crystal & space group & theory & E$_{form}$ [eV atom⁻¹] & measured \\
\hline
HgSnSrO$_2$Br$_2$ & Cm, #8 & PBEsol & -1.52 & - \\
Zr2AlN & R-3m & r²SCAN & -1.16 & - \\
PdIrNb$_6$ & I4/mmm, #139 & PET-OMat-S (machine-learned potential) & -0.19 & - \\
ordered Ba$_2$InAl$_{0.5}$Ga$_{0.5}$O$_5$ & Imm2, #44 & r²SCAN & -2.64 & - \\
In$_2$Ti$_2$N & R$\bar{3}$m, #166 & rev-vdW-DF2 & -0.93 & - \\
Zr2SeS & Imma & r²SCAN & -1.52 & - \\
GaHg$_2$AgO$_4$ & I$\bar{4}$2m, #121 & r²SCAN & -0.77 & - \\
Be$_2$Cd$_3$Se$_2$Te$_3$ & R3m, #160 & PET-OMAD-S (machine-learned potential) & -0.35 & - \\
Cu$_3$Pt & Cmmm, #65 & PBEsol & -0.11 & Cu3Pt (Pm-3m): formation enthalpy -43.19 kJ/mol (powder, direct synthesis calorimetry) \\
Tl3VS4 & I-43m & PET-OMat-S (machine-learned potential) & -0.62 & - \\
SnInSb & F$\bar{4}$3m, #216 & PBEsol+D3 & 0.17 & - \\
Pb4Se3S & Cm & BEEF-vdW & -0.43 & - \\